Computed values

rhombohedral BiSnInPd3 in R3, rhombohedral by DFT (PBEsol) → c33 158.5 GPa, c44 29.90 GPa, ν_VRH 0.431, polycrystalline longitudinal elastic wave velocity vl 3.437 km/s, S-wave velocity of the polycrystalline material 1.194 km/s, θD from elastic constants 148.6 K
monoclinic SrGeSb2O8 in C2/m, monoclinic by HSE06 hybrid DFT → calculated minimum vertical band gap 3.714 eV, isotropic shear modulus μ (Hill approximation) 35.26 GPa, E_Hill 86.43 GPa, ν_VRH 0.226, polycrystalline longitudinal elastic wave velocity vl 4.437 km/s, S-wave velocity of the polycrystalline material 2.641 km/s
orthorhombic NiPt2W in Pmmm, orthorhombic by PET-OMat-S (machine-learned potential) → B0 250 GPa
rhombohedral Al7N3Sb4 in R3, rhombohedral by v2-sregTM → calculated minimum vertical band gap 1.076 eV
Ga4BAs3Sb2 in Cm by r2SCAN+D3(BJ)+SOC (remark: doubtful: it includes the strain energy of another functional's geometry) → formation energy -0.2 eV atom⁻¹
tetragonal Au4Mn in I4/m, tetragonal by HSE06 hybrid DFT → formation energy -0.2 eV atom⁻¹
cubic ZnRuBa2O6 in Fm-3m, cubic by HSE06 hybrid DFT (remark: not the ground state) → average volume per atom 13 A^3/atom
cubic Ge5Sb3 in Pm-3m, cubic by r2SCAN meta-GGA → average volume per atom 23 A^3/atom
VWCN in Amm2 by r2SCAN+SOC → formation energy -0.7 eV atom⁻¹
In2GaAlSb4 in R3m by SevenNet-l3i5 (machine-learned potential) (remark: without LO-TO splitting) → ω_max(Γ) 261 cm⁻¹
cubic GaAuYMg in F-43m, cubic, under uniaxial strain of +1% in the [110] direction by DFT (PBEsol) → average volume per atom 20 A^3/atom
monoclinic Na2HfO3 (sodium hafnate) in C2/c, monoclinic by AM05+U → direction-averaged optical dielectric constant 2.937, isotropically averaged refractive index n(λ → ∞) 1.714
SbInO3 in Pna21 by DFT (PBEsol) → static relative permittivity 41
trigonal GaIn2Te3 in P-3m1, trigonal, biaxially strained by +2% in the (0001) plane, cell otherwise fixed by HSE06 hybrid DFT → calculated bandgap 0.0 eV
tetragonal GaCu2Ge3 in P-4m2, tetragonal by MACE-MPA-0 (machine-learned potential) → c44 6.36 GPa, ν_VRH 0.425, polycrystalline longitudinal elastic wave velocity vl 3.485 km/s, S-wave velocity of the polycrystalline material 1.258 km/s, θD from elastic constants 164.3 K
cubic PdNb3 in Pm-3n, cubic by DFT (PBEsol) → B0 203 GPa
monoclinic LaRbKAsSe4 in P2/m, monoclinic by r2SCAN meta-GGA → average As-site bond length (6 nearest neighbors) 2.817 Å
triclinic HgCd2S2Se in P1, triclinic by rVV10 → effective mass of electrons 0.28 m_0
monoclinic Ga2AlPd3O6 in C2/m, monoclinic by DFT (PBEsol) → polycrystalline longitudinal elastic wave velocity vl 6.425 km/s, S-wave velocity of the polycrystalline material 3.372 km/s, θD from elastic constants 506.3 K
wolframite-type nickel(II) molybdate in P2/c, monoclinic, -1% (010) biaxial strain by r2SCAN+rVV10 (remark: not the ground state) → total magnetic moment per atom 0.3 μB/atom
tetragonal La2BaO2 in I4/mmm, tetragonal by LAK → formation energy -2.5 eV atom⁻¹
cubic PtLaSb in F-43m, cubic by r2SCAN meta-GGA → c44 17.67 GPa, ν_VRH 0.364, polycrystalline longitudinal elastic wave velocity vl 3.700 km/s, S-wave velocity of the polycrystalline material 1.709 km/s, θD from elastic constants 192.0 K
C4N6 in Cmce by CAM-B3LYP → calculated bandgap 6.4 eV
Sc3TiZn4 in P4/mmm by DFT (PBEsol) (remark: without LO-TO splitting) → ω_max(Γ) 230 cm⁻¹
stannite Cu2HgGeS4 in I-42m, +1% biaxial strain in the (110) plane, other dimensions held by DFT-LDA → calculated bandgap 0.0 eV [experimental value: unstrained Cu2HgGeS4 (high-temperature orthorhombic, Pmn21): band gap = 1.6 eV]
tetragonal ordered Sn0.25Si0.75 in P-4m2, tetragonal by DFT-LDA → average volume per atom 23 A^3/atom
tetragonal LiAlO2 (lithium metaaluminate) in I-42d, tetragonal by r2SCAN+D3(BJ) → average volume per atom 10 A^3/atom [experimental value: LiAlO2 (P41212): volume = 10.43 Å³/atom (345 K, diffraction)]
trigonal Ge3S2Se3Te in P3m1, trigonal by DFT-LDA → formation energy -0.2 eV atom⁻¹
cubic ZrAg3KSe4 in P-43m, cubic, under uniaxial strain of +0.8% in the [110] direction by r2SCAN meta-GGA → lowest zone-center optical phonon frequency (negative if imaginary) 36.14 cm⁻¹
chalcopyrite TlAgSe2 by DFT (PBEsol) → B0 50 GPa
rhombohedral Sc2GeS4 in R-3m, rhombohedral by DFT-LDA → average volume per atom 21 A^3/atom
trigonal ordered HfS0.6SeTe0.4 in P3m1, trigonal, +3% (0001) biaxial strain by r2SCAN+D3(BJ) → elastic strain energy 18.45 meV atom⁻¹, average in-plane normal stress (+ tensile, − compressive) 3.676 GPa